Computed values

According to DFT (LDA), WMo3S6Se2 in Cm has a calculated band gap of 0.74 eV.

At the PBEsol+D3(BJ) level, LiGa in Fd-3m (on the lattice of LiAl) shows a calculated band gap of 0.00 eV.

According to PBEsol+D3(BJ), bayerite (H3AlO3) (-2% (100) biaxial strain) has a calculated band gap of 5.66 eV.

According to HSE06@PBE, the zirconium tin carbide ZrSn3C4 in P-43m (+1.5% strain applied along the [001] axis) has a calculated band gap of 2.62 eV.

According to DFT-r2SCAN, B1 CeTe (+1.5% (001) biaxial strain) has a calculated band gap of 0.00 eV.

According to MS2, trigonal Mg3Sb2 (+1% (11-20) biaxial strain) has a calculated band gap of 0.26 eV. In the lab, unstrained Mg3Sb2 (P-3m1) shows a band gap of 0.8 eV.

At the DFT-PBE level, Ba3ZnP2S in P4/mmm shows a calculated band gap of 0.36 eV.

According to HSE06@PBE, the lutetium aluminum oxide LuAlO3 in P6_3/mmc has a calculated band gap of 5.50 eV.

According to PBEsol0, the lanthanum lutetium aluminum oxide LaLuAl2O6 in I-42m (+2% (001) biaxial strain) has a calculated band gap of 6.21 eV.

According to HSE06@PBE, the strontium zinc sulfide Sr2ZnS3 in Pnma (+2.4% (001) biaxial strain) has a calculated band gap of 3.34 eV.

According to PBE+D3(BJ), ordered MoS0.5Se1.5 in P-6m2 (-0.75% (0001) biaxial strain) has a calculated band gap of 0.41 eV.

According to HSE06@PBE, InAlN2 in P3m1 has a calculated band gap of 1.30 eV. In the lab, Al0.5In0.5N (alloy, wurtzite, P63mc) shows an optical gap of 2.56 eV (film, sputtered on sapphire, degenerate n-type 10^20-10^21 cm-3, Burstein-Moss shifted).

According to revPBE, MnGeO4 in Cmmm (remark: not the ground state) has a calculated band gap of 0.00 eV.

At the PBE+D3(BJ) level, the indium telluride InTe in P-6m2 (+1.5% (0001) biaxial strain) shows a calculated band gap of 0.00 eV. Measurements on unstrained InTe (I4/mcm) find a band gap of 0.22 eV (polycrystal, optical absorption).

According to r²SCAN+rVV10, InGaSeTe in P-3m1 (-1% (0001) biaxial strain) has a calculated band gap of 0.43 eV.

According to DFT-PBEsol, a sheet of WRe2S3Se3 (-2% biaxial strain in its plane) has a calculated band gap of 0.15 eV.

According to DFT-PBEsol, Pb2SSe in P-4m2 has a calculated band gap of 0.28 eV. Experiment gives PbS0.5Se0.5 (alloy, Fm-3m) a band gap of 0.33 eV (300 K).

According to DFT-PBEsol, In2AlAs2Sb in Imm2 has a calculated band gap of 0.00 eV.

According to DFT-PBE, the titanium niobium tantalum carbide Ti2NbTa2C5 in R3m (under biaxial strain of +1% in the (10-10) plane, other dimensions fixed) has a calculated band gap of 0.00 eV.

According to LAK, MgZn3P2S in P4/mmm has a calculated band gap of 0.00 eV.

According to DFT-HSE06, Sn2PbSeTe2 in P3m1 has a calculated band gap of 0.47 eV.

At the HSE06@PBE level, SbF3 in Pnma shows a calculated band gap of 6.24 eV. In the lab, SbF3 (Ama2) shows an optical gap of 4.3 eV (UV-vis-NIR absorption edge).

At the revTPSS level, intermetallic PdNi in R-3m shows a calculated band gap of 0.00 eV.

At the DFT-r2SCAN level, 1T-HfS2 (+3% (0001) biaxial strain) shows a calculated band gap of 1.10 eV. When unstrained HfS2 (1T layered, P-3m1) is measured, the band gap is 2.0 eV.

According to LDA (VWN), GeSi3C3Sn in P3m1 (P = 3 GPa) has a calculated band gap of 0.00 eV.

At the GW (G0W0@PBE) level, the aluminum oxide Al2O3 in R-3 (uniaxial [0001] strain of +2%, laterally clamped) shows a calculated band gap of 8.40 eV. Measurements on unstrained Al2O3 (α, R-3c) find a band gap of 8.7 eV (single crystal).

At the r²SCAN+D4 level, high quartz (SiO2) shows a calculated band gap of 6.12 eV. In experiments on SiO2 (phase not stated), the band gap is 9.0 eV (300 K).

According to mBJ, the yttrium lutetium aluminum oxide YLuAl2O6 in P-3m1 (+0.8% (10-10) biaxial strain) has a calculated band gap of 5.37 eV.

According to HSE06@PBE, SnGe3Se2S2 in Pm (-1.5% (001) biaxial strain) has a calculated band gap of 0.91 eV.

At the LDA+U level, CuBiBr2I2 in P2/m shows a calculated band gap of 0.90 eV.

At the DFT-r2SCAN level, MgZnO2 in R-3m (+1.5% uniaxial strain along [11-20]) shows a calculated band gap of 2.90 eV. As measured, Mg0.5Zn0.5O (alloy) has a band gap of 4.5 eV (film, metastable solid solution).

At the revTPSS level, the tungsten molybdenum chromium nitride W2MoCrN4 in P3m1 (under biaxial strain of +2% in the (10-10) plane, other dimensions fixed) (remark: doubtful) shows a calculated band gap of 0.00 eV.